Formula, Space group, observed, Theory, Remark, Result
F1 La1 Mn1 Si1, P4/mmm, -, r²SCAN, -, maximum local magnetic moment 3.51 μB; saturation magnetic polarisation J_s 0.00 T; unsigned degree of spin polarisation at E_F 0.0 %; energy of the lowest non-ferromagnetic order relative to the ferromagnetic state -142 meV per magnetic atom
Sr2CoO3, P42/mcm, -, r²SCAN, the magnetic order is undecided, maximum local magnetic moment 0.86 μB; saturation magnetic polarisation J_s 0.00 T; energy of the lowest non-ferromagnetic order relative to the ferromagnetic state -1 meV per magnetic atom
LaCoMnO6, P312, -, r2SCAN+U, the magnetic order is undecided, maximum local magnetic moment 2.50 μB; saturation magnetic polarisation J_s 0.11 T; energy of the lowest non-ferromagnetic order relative to the ferromagnetic state -122 meV per magnetic atom
LaMnSiH, P4/nmm, -, r²SCAN, -, maximum local magnetic moment 3.64 μB; saturation magnetic polarisation J_s 0.00 T; unsigned degree of spin polarisation at E_F 0.0 %; energy of the lowest non-ferromagnetic order relative to the ferromagnetic state -277 meV per magnetic atom
O4 Si1 V2, Fd-3m, -, r²SCAN, -, maximum local magnetic moment 2.05 μB; saturation magnetic polarisation J_s 0.00 T; energy of the lowest non-ferromagnetic order relative to the ferromagnetic state -448 meV per magnetic atom
potassium manganese telluride K₂MnTe₂, Ibam, -, r²SCAN, -, maximum local magnetic moment 4.30 μB; saturation magnetic polarisation J_s 0.00 T; energy of the lowest non-ferromagnetic order relative to the ferromagnetic state -123 meV per magnetic atom
Ba3 Br2 Fe2 O5, I4/mmm, -, r²SCAN, -, maximum local magnetic moment 3.60 μB; saturation magnetic polarisation J_s 0.00 T; energy of the lowest non-ferromagnetic order relative to the ferromagnetic state -349 meV per magnetic atom
MnFe₄Co₅ intermetallic, P4/m, -, r²SCAN, -, maximum local magnetic moment 3.40 μB; saturation magnetic polarisation J_s 2.42 T; unsigned degree of spin polarisation at E_F 58 %; energy of the lowest non-ferromagnetic order relative to the ferromagnetic state 138 meV per magnetic atom
B20 MnSi, -, "ordered moment 0.4 μB (B20, for Mn, approximate, helical ordered state), saturation magnetisation 0.188 T (field-induced saturation, low temperature)", r²SCAN, -, maximum local magnetic moment 2.19 μB; saturation magnetic polarisation J_s 1.00 T; unsigned degree of spin polarisation at E_F 67 %; energy of the lowest non-ferromagnetic order relative to the ferromagnetic state 59 meV per magnetic atom
barium cobalt oxide BaCoO₂, I-42d, -, r²SCAN, -, maximum local magnetic moment 2.33 μB; saturation magnetic polarisation J_s 0.00 T; energy of the lowest non-ferromagnetic order relative to the ferromagnetic state -29 meV per magnetic atom
magnesium nickel cobalt selenide Mg₂NiCo₂Se₅, P-4m2, -, r²SCAN, -, maximum local magnetic moment 2.39 μB; saturation magnetic polarisation J_s 0.00 T; unsigned degree of spin polarisation at E_F 0.0 %; energy of the lowest non-ferromagnetic order relative to the ferromagnetic state -114 meV per magnetic atom
Heusler Ni₂MnSn, -, "saturation magnetisation 0.754 T (full Heusler, approximate value)", r²SCAN, -, maximum local magnetic moment 3.84 μB; saturation magnetic polarisation J_s 0.95 T; unsigned degree of spin polarisation at E_F 22 %; energy of the lowest non-ferromagnetic order relative to the ferromagnetic state 83 meV per magnetic atom
calcium magnesium manganese silicide CaMgMn₂Si₂, P4mm, -, r²SCAN, -, maximum local magnetic moment 3.53 μB; saturation magnetic polarisation J_s 0.00 T; unsigned degree of spin polarisation at E_F 0.0 %; energy of the lowest non-ferromagnetic order relative to the ferromagnetic state -199 meV per magnetic atom
manganese cobalt beryllium silicide Mn₂Co₄BeSi, P4/mmm, -, r²SCAN, -, maximum local magnetic moment 2.75 μB; saturation magnetic polarisation J_s 1.15 T; unsigned degree of spin polarisation at E_F 59 %; energy of the lowest non-ferromagnetic order relative to the ferromagnetic state 110 meV per magnetic atom
silver iron fluoride Ag₂FeF₆, P4₂/m, -, r2SCAN+U, -, maximum local magnetic moment 4.04 μB; saturation magnetic polarisation J_s 0.00 T; energy of the lowest non-ferromagnetic order relative to the ferromagnetic state -71 meV per magnetic atom
nickel iron nitride NiFeN, P4/mmm, -, r²SCAN, -, maximum local magnetic moment 2.65 μB; saturation magnetic polarisation J_s 1.15 T; unsigned degree of spin polarisation at E_F 24 %
LaCrTeO6, P312, -, r²SCAN, -, maximum local magnetic moment 2.40 μB; saturation magnetic polarisation J_s 0.00 T; energy of the lowest non-ferromagnetic order relative to the ferromagnetic state -7 meV per magnetic atom
CsFe2AsS, I4mm, -, r²SCAN, -, maximum local magnetic moment 2.93 μB; saturation magnetic polarisation J_s 0.00 T; energy of the lowest non-ferromagnetic order relative to the ferromagnetic state -288 meV per magnetic atom
neodymium chromium oxide NdCrO₃, Pnma, "ordered moment 2.6 μB (orthorhombic perovskite, for Cr, neutron diffraction)", r²SCAN, 4f moments left out, maximum local magnetic moment 2.34 μB; saturation magnetic polarisation J_s 0.00 T; energy of the lowest non-ferromagnetic order relative to the ferromagnetic state -58 meV per magnetic atom
RbFe2F7, I4/mmm, -, r2SCAN+U, -, maximum local magnetic moment 3.86 μB; saturation magnetic polarisation J_s 0.00 T; energy of the lowest non-ferromagnetic order relative to the ferromagnetic state -81.9 meV per magnetic atom
cobalt silicide Co₅Si₂, R-3m, -, r²SCAN, -, maximum local magnetic moment 1.87 μB; saturation magnetic polarisation J_s 1.02 T; unsigned degree of spin polarisation at E_F 47 %; energy of the lowest non-ferromagnetic order relative to the ferromagnetic state 80 meV per magnetic atom
barium gadolinium iron oxide BaGdFe₂O₅, P4/mmm, -, r²SCAN, -, maximum local magnetic moment 6.89 μB; saturation magnetic polarisation J_s 0.00 T; energy of the lowest non-ferromagnetic order relative to the ferromagnetic state -126 meV per magnetic atom
CuNi3O4, I4/mmm, -, r²SCAN, -, maximum local magnetic moment 1.57 μB; saturation magnetic polarisation J_s 0.00 T; unsigned degree of spin polarisation at E_F 0.0 %; energy of the lowest non-ferromagnetic order relative to the ferromagnetic state -122.6 meV per magnetic atom
europium iron arsenide EuFe₂As₂, I4/mmm, "ordered moment 6.8 μB (for Eu, in the orthorhombic phase that it takes on cooling); EuFe2As2 (Fmmm): saturation moment per atom 1.4 μB (in a saturating field, along c, 2 K, SQUID magnetometry)", r²SCAN, -, maximum local magnetic moment 6.83 μB; saturation magnetic polarisation J_s 0.00 T; unsigned degree of spin polarisation at E_F 0.0 %; energy of the lowest non-ferromagnetic order relative to the ferromagnetic state -59 meV per magnetic atom